Simulation summary

LaNbO₄ (lanthanum niobate) in P2/c, #13 was studied in r²SCAN (remark: doubtful: it includes the strain energy of another functional's geometry), where its formation energy equals -3.5 eV/atom.
Within GW (G0W0@LDA), PbTiO₂Te in P4mm, #99 is found to have a calculated band gap of 1.1 eV.
A 2D sheet of NbMoS₄ (uniaxially strained in-plane by +0.75%, normal to a shortest lattice vector) was studied in PW91, where its density of states within about 0.2 eV of the Fermi level equals 0.481 states/eV per atom.
Within PW91, Hf3V2N5 in Immm is found to have a density of states within about 0.2 eV of the Fermi level of 0.542 states/eV per atom, a spin polarisation near the Fermi level of 30.56 % and a largest spin moment on one atom of 1.293 μB.
Within r²SCAN, Fe₃PdPtNi in P4mm, #99 (remark: not the ground state) is found to have a magnetic moment of 1.8 μB/atom.
Experiment gives Tl2Ba2CuO6 (Cmce) a volume of 15.87 Å³/atom (diffraction). Within PBE+D3, orthorhombic Tl-2201 in Cmce, #64 is found to have a volume of 17 Å³/atom.
Within DFT-LDA, Ga2Ir in P4/mmm (remark: without LO-TO splitting) is found to have a highest zone-center phonon of 251 cm-1.
ordered W₀.₅Mo₀.₅O₃ in P4mm, #99 ((001) in-plane biaxial strain of -1%) was studied in r²SCAN, where its volume equals 14 Å³/atom.